Calculated properties

ordered Na0.5Rb0.5BiSe2 in C2 by M06-HF => calculated min. direct gap 6.670 eV
YInSSe in R3m by r2SCAN => calculated min. direct gap 2.056 eV
anatase titanium(IV) oxide, under uniaxial strain of +0.5% in the [110] direction by rev-vdW-DF2 => calculated min. direct gap 2.359 eV [lab value: unstrained TiO2 (anatase, I41/amd): smallest direct gap = 3.98 eV (experiment quoted from earlier work)]
SeO2 in P212121 by LDA => calculated min. direct gap 3.331 eV
InAl3N4 in R3m, +3.6% biaxial strain in the (0001) plane by WC => calculated min. direct gap 1.504 eV
BaO (baria) in P63mc by HSE06 => calculated min. direct gap 3.782 eV [lab value: BaO (NaCl type, Fm-3m): smallest direct gap = 3.98 eV (single crystal, 2 K, direct gap at X point)]
ordered Cd0.2Zn0.8S0.4Te0.6 in R3m by r2SCAN => calculated min. direct gap 0.890 eV
CsGaAsH in P3m1 by PBEsol => calculated min. direct gap 0.884 eV